First-principles data

Compound & Symmetry & System & Functional & Remark & Highest Γ-point phonon frequency [1/cm] & observed \\
\hline
ordered GaP₀.₅As₀.₅ & R3m, rhombohedral & keeping the In₂PAs lattice & DFT-PBE & without LO-TO splitting & 254 & - \\
Na₂H₂NCl & Pm, monoclinic & - & PET-OMat-S (machine-learned potential) & without LO-TO splitting & 3252 & - \\
Al₂GaTiSb₄ & P-4m2, tetragonal & - & PET-OMat-S (machine-learned potential) & without LO-TO splitting & 314 & - \\
Ge₇C & Amm2, orthorhombic & - & MACE-MPA-0 (machine-learned potential) & without LO-TO splitting & 444 & - \\
GaIn₃Se₂S₂ & P3m1, trigonal & - & PET-OMat-S+D3(BJ) (machine-learned potential) & without LO-TO splitting & 281 & - \\
B2NP & P-6m2 & - & rev-vdW-DF2 & without LO-TO splitting & 1324 & - \\
SnAl & P-6m2, hexagonal & [0001] axis strained uniaxially by -3% & PET-OMAD-S (machine-learned potential) & without LO-TO splitting & 233 & - \\
In3GaN2As2 & P3m1 & - & MACE-MPA-0 (machine-learned potential) & without LO-TO splitting & 506 & - \\
rhenium (Re) & P6₃/mmc, hexagonal & [0001] axis strained uniaxially by +1% & EAM (force field) & without LO-TO splitting & 242 & - \\
kalsilite (KAlSiO4) & P63 & -1% biaxial strain in the (0001) plane & DFT-PBEsol & without LO-TO splitting & 1098 & - \\
tetragonal BaTiO3 & P4mm & -0.8% uniaxial strain along [001] & DFT-PBE & without LO-TO splitting & 562 & unstrained BaTiO3 (P4mm): highest zone-centre phonon = 515 cm⁻¹ (single crystal, Raman) \\
CV2 & P-3m1 & +2.25% biaxial strain in the (0001) plane & DFT-PBEsol & without LO-TO splitting & 675 & - \\
OsTiSr₂S₆ & I4/m, tetragonal & - & MACE-MPA-0 (machine-learned potential) & without LO-TO splitting & 393 & - \\
WTe2 & - & sheet & DFT-PBE & without LO-TO splitting & 240 & - \\
CrTiC₂ & R-3m, rhombohedral & [0001] axis strained uniaxially by -3.6% & DFT-PBE & without LO-TO splitting & 735 & - \\
yttrium orthoaluminate (YAlO₃) & R32, rhombohedral & - & SevenNet-0 (machine-learned potential) & without LO-TO splitting & 674 & - \\
MgZnO2 & R-3m & -1.5% uniaxial strain along [11-20] & DFT-r2SCAN & without LO-TO splitting & 641 & - \\
elpasolite Cs2NaBiF6 & Fm-3m & on the lattice of Cs2NaYF6 & DFT-PBE & without LO-TO splitting & 447 & - \\
3R-MoS2 & R3m & +0.5% biaxial strain in the (0001) plane & PBE+D3(BJ) & without LO-TO splitting & 461 & unstrained MoS2 (P63/mmc): highest zone-centre phonon = 470 cm⁻¹ (300 K, infrared reflectivity) \\
In₆ZnSiN₈ & P3m1, trigonal & - & GFN1-xTB (tight binding) & without LO-TO splitting & 636 & - \\
LaPd2As2 & I4/mmm & -2% biaxial strain in the (001) plane & DFT (LDA) & without LO-TO splitting & 239 & - \\
InNaBr₄ & P3m1, trigonal & uniaxial strain ∥ [11-20]: -1.5%, transverse dimensions constant & PBE+D3(BJ) & without LO-TO splitting & 184 & - \\
zirconium monophosphide (ZrP) & Fm-3m, cubic & under 7.5 GPa & optB88-vdW & without LO-TO splitting & 342 & - \\
D022 NbAl3 & I4/mmm & +2.25% biaxial strain in the (001) plane & DFT (LDA) & without LO-TO splitting & 330 & - \\
Al₂GaScN₄ & P3m1, trigonal & - & PET-OMAD-S (machine-learned potential) & without LO-TO splitting & 780 & - \\
silver selenide (Ag₂Se) & I4/mmm, tetragonal & - & SevenNet-l3i5 (machine-learned potential) & without LO-TO splitting & 62 & - \\
Al₇Cd & P4/mmm, tetragonal & - & DFT-r2SCAN & without LO-TO splitting & 318 & - \\
lithium metaarsenate (LiAsO₃) & R-3c, rhombohedral & - & DFT (LDA) & without LO-TO splitting & 838 & - \\
hafnium nitride (HfN) & Fm-3m, cubic & keeping the TiN lattice & DFT-r2SCAN & without LO-TO splitting & 692 & - \\
GaInSSe & - & sheet, +1.5% in-plane biaxial strain & DFT (LDA) & without LO-TO splitting & 313 & - \\
ordered Hg₀.₂₅Zn₀.₇₅S & P3m1, trigonal & - & Stillinger-Weber (force field) & without LO-TO splitting & 460 & - \\
hexagonal close-packed lithium & - & under +3.6% shear between [11-20] and [1-100] & DFT-PBE & doubtful; without LO-TO splitting & 320 & - \\